compound	space group	method	volume per atom [Å³ per atom]	experiment
tetragonal Ge3 La2 Pt4 Sc1	#115	r2SCAN	20.1	-
orthorhombic Al10 Fe2 Mg1	#63	r2SCAN	15.2	-
CoRh6Pt	P4/mmm	r2SCAN	13.7	-
tetragonal As2 Ni9 Ti1	#123	r2SCAN	11.3	-
K4Pa3UO12	Im-3m	r2SCAN	16.4	-
rhombohedral In3 K3 O8 Ru1	#166	r2SCAN	15.0	-
orthorhombic Ag1 Ba1 S2 Sc1 Se1	#63	r2SCAN	24.0	-
orthorhombic Pd1 Sc3 Se1	#63	r2SCAN	21.3	-
triclinic Nb18 O50 P3	#1	r2SCAN	13.6	-
hexagonal Al1 Ni1 U1	#189	r2SCAN	17.6	-
tetragonal As1 Li2 Na1 S4	#121	r2SCAN	21.0	-
cubic Ag2 Ca1	#227	r2SCAN	22.1	Ag2 Ca1 (Imma): volume = 23.05 Å³/atom (diffraction)
Li2MnRh3O8	R-3m	r2SCAN+U	10.6	-
tetragonal Au1 Ga2 Pt1 Y1	#129	r2SCAN	19.0	-
Fe38O39	P-1	r2SCAN+U	10.3	-
monoclinic Cr1 Fe1 Rb1 Te3	#11	r2SCAN+rVV10	29.9	-
La6FeIn2	P-62m	r2SCAN	32.0	-
VIrP	Pnma	r2SCAN	13.5	-
monoclinic Br7 K1 Sn3	#12	r2SCAN+rVV10	32.0	-
tetragonal Al1 Hf2 Ta1	#123	r2SCAN	19.3	-
trigonal Ag1 I1 O6 Rh1	#163	r2SCAN	12.6	-
hexagonal Ba3 In1 Ir2 O9	#194	r2SCAN	14.1	-
orthorhombic Ag2 Ba1 Pd1	#63	r2SCAN	24.9	-
rhombohedral Au1 C1 Ta1 Ti1	#160	r2SCAN	14.3	-